CaHF (P-43m, No. 215) by PET-OMat-S (machine-learned potential) → volume per atom 13.8 Å3/atom
TiCoPtAl (F-43m, No. 216) by r²SCAN → volume per atom 14.0 Å3/atom
Ni2PdAuSn2 (P4/nmm) by r²SCAN → volume per atom 16.6 Å3/atom
γ-MgH2 (Pbcn), +0.8% uniaxial strain along [010] by TM → volume per atom 9.6 Å3/atom; vs measured: unstrained MgH2 (P42/mnm): volume = 10.27 Å³/atom (diffraction)